Calculated properties

Q: What does PET-OMat-S (machine-learned potential) give for AlScLa₂O₆ (P4/mmm, No. 123)?
A: The volume is 12.3 Å³/atom.

Q: What does PBE+D3(BJ) give for a free-standing 2D crystal of Sb₂SSeTe (in-plane strain: +4.5%, biaxial)?
A: The lowest optical phonon at the zone centre (negative if imaginary) is 34.75 cm⁻¹.

Task: estimate the PBEsol+SOC result for Pd₂La (P6/mmm, No. 191) (biaxially strained by -2% in the (0001) plane).
Answer: calculated band gap 0.00 eV

Task: estimate the DFT-PBEsol result for Sr3HfTiO7 (I4mm) (+1.2% uniaxial strain along [100]).
Answer: calculated smallest direct gap 2.084 eV

Q: What does DFT-PBEsol give for Al₃TiNi₄ (Im3̄m, No. 229) (in the unit cell of Ni₄Al₃Sn)?
A: The largest spin moment on one atom is 0.000 μB, the Poisson's ratio (Hill average) is 0.294, the longitudinal speed of sound in a polycrystal is 6.276 km/s, the transverse speed of sound in a polycrystal is 3.389 km/s and the elastic Debye temperature is 483.5 K.

Task: estimate the GFN1-xTB (tight binding) result for SiGe (Pmm2, No. 25) (biaxially strained by +0.8% in the (001) plane) (remark: without LO-TO splitting).
Answer: top optical phonon 397 cm-1
Experimentally, Si0.5Ge0.5 (diamond-type random alloy, Fd-3m) has a highest zone-centre phonon of 490 cm⁻¹ (film, 300 K, Raman scattering).

Task: estimate the DFT-r2SCAN result for ReMo₂WS₈ (Pmm2, No. 25).
Answer: density of states within about 0.4 eV of the Fermi level 0.225 states/eV per atom

Task: estimate the DFT-r2SCAN result for SnCdPSb (R3m, No. 160) (remark: doubtful: the gap is so narrow that the bands may be inverted).
Answer: mean electron mass 0.04 m_e

Q: What does DFT-PBEsol give for delta-hafnium mononitride (biaxially strained by -0.5% in the (001) plane)?
A: The density is 14.24 g/cm³, the mean distance to the nearest neighbour is 2.234 Å, the shortest distance from N to its first shell of neighbours is 2.234 Å, the longest distance from N to its first shell of neighbours is 2.249 Å and the strain normal to the (001) plane is 0.168 %.
As measured, unstrained HfN (NaCl type, Fm-3m) has a density of 13.6 g/cm³.

Q: What does DFT (LDA) give for face-centered cubic copper?
A: The bulk modulus is 191 GPa.
As measured, it has a bulk modulus of 131 GPa.

Q: What does GFN1-xTB (tight binding) give for ZrSSe (P3m1, No. 156) (uniaxially strained by +2.4% along [112̄0], zero transverse strain) (remark: doubtful: it relaxed to a cell whose proportions differ from the given one's by over 8%)?
A: The energy relative to the unstrained cell is 3.589 meV/atom and the uniaxial stress, positive in tension is 2.061 GPa.

Task: estimate the DFT-PBE result for a free-standing 2D crystal of Pb₄Te₃Se.
Answer: mean distance to the nearest neighbour 2.962 Å, height between the outermost atoms 3.372 Å, lattice constant a 9.190 Å, lattice constant b 9.256 Å and mean distance from the Pb site to its first shell of neighbours 3.204 Å

Q: What does r²SCAN+D3(BJ) give for boron nitride (BN) (F4̄3m, No. 216)?
A: The hole mass (harmonic mean over directions) is 0.503 m_e.

Q: What does PW91 give for pyrargyrite silver thioantimonite (R3c, No. 161)?
A: The hole mass (harmonic mean over directions) is 0.439 m_e.

Q: What does DFT-PBEsol give for PbHf₃C₃Sn (P3m1, No. 156) (under an applied pressure of 6 GPa)?
A: The lattice constant a is 3.804 Å, the lattice constant c is 11.33 Å, the density is 10.50 g/cm³, the mean distance to the nearest neighbour is 2.268 Å and the mean distance from the Pb site to its 4 nearest neighbours is 2.865 Å.

Q: What does DFT-PBE give for TiZrS₄ (P4̄m2, No. 115)?
A: The energy of formation is -1.12 eV/atom.

Q: What does PET-MAD-S 1.6 (machine-learned potential) give for Zn₃Cd₅S₇Se (R3m, No. 160)?
A: The shear modulus (Hill average) is 19.85 GPa, the Young's modulus (Hill average) is 53.81 GPa, the elastic constant C11 is 91.05 GPa, the elastic constant C12 is 46.61 GPa, the elastic constant C13 is 43.11 GPa and the elastic constant C33 is 113.7 GPa.

Q: What does DFT-PBEsol give for Hg₄CuAs₃ (P6̄m2, No. 187)?
A: The energy of formation is 0.23 eV/atom.

Task: estimate the PET-OMat-S (machine-learned potential) result for Al₃RhNi₂ (P4/mmm, No. 123).
Answer: bulk modulus 168 GPa

Q: What does DFT-PBE give for GaIn₃P₄ (P4̄3m, No. 215)?
A: The shear modulus (Hill average) is 34.89 GPa, the Young's modulus (Hill average) is 88.36 GPa, the elastic constant C11 is 94.29 GPa, the elastic constant C12 is 47.40 GPa and the elastic constant C44 is 45.54 GPa.

Q: What does DFT-PBEsol give for wurtzite ZnO (P63mc) (-3% biaxial strain in the (0001) plane)?
A: The strain normal to the (0001) plane is 2.976 %.

Task: estimate the PET-MAD-S 1.6+D3(BJ) (machine-learned potential) result for Bi₂Sb₂SeTe₅ (Cm, No. 8).
Answer: shear modulus (Hill average) 15.93 GPa and Young's modulus (Hill average) 40.29 GPa

Task: estimate the DFT-PBEsol result for cuprite-type argentous oxide.
Answer: volume 17.6 Å³/atom
Measurements on it find a volume of 17.50 Å³/atom (diffraction).

Q: What does DFT-PBEsol give for NbTa₃Li₂K₂O₁₂ (R3, No. 146)?
A: The volume is 12.3 Å³/atom.

Task: estimate the rSCAN result for Ni₂Pt₃Co₅ (P4/mmm, No. 123) (remark: doubtful: it includes the strain energy of another functional's geometry).
Answer: energy of formation -0.03 eV/atom

Task: estimate the DFT-PBEsol result for niobium mononitride (NbN) (Fm3̄m, No. 225).
Answer: volume 10.5 Å³/atom
Experimentally, it has a volume of 10.47 Å³/atom (diffraction).

Task: estimate the DFT-PBEsol result for disilver trioxide (Ag₂O₃) (Fdd2, No. 43) (uniaxially strained by -1.5% along [001]).
Answer: hole mass (harmonic mean over directions) 2.742 m_e, energy relative to the unstrained cell 0.394 meV/atom and uniaxial stress, positive in tension -0.567 GPa

Task: estimate the DFT-PBE result for Cs5AgSe3 (P-62m).
Answer: volume 47.8 Å³/atom

Task: estimate the rev-vdW-DF2 result for NiBrI (R3m, No. 160) ((0001)-plane biaxial strain: +2%, cell clamped out of plane).
Answer: mean distance to the nearest neighbour 2.644 Å, shortest distance from Ni to its first shell of neighbours 2.619 Å and longest distance from Ni to its first shell of neighbours 2.694 Å

Task: estimate the PW91 result for VTaO₄ (Cmmm, No. 65) (remark: doubtful: it includes the strain energy of another functional's geometry).
Answer: energy of formation -2.69 eV/atom

Q: What does SevenNet-l3i5 (machine-learned potential) give for AuInSb₂ (P4̄m2, No. 115)?
A: The elastic constant C11 is 55.99 GPa, the elastic constant C12 is 31.87 GPa, the elastic constant C13 is 36.40 GPa, the elastic constant C33 is 36.56 GPa and the elastic constant C44 is -64.58 GPa.

Q: What does DFT-r2SCAN give for Ga₂Th (I4₁/amd, No. 141) ((001)-plane biaxial strain: +1.6%, cell clamped out of plane)?
A: The lowest optical phonon at the zone centre (negative if imaginary) is 48.93 cm⁻¹.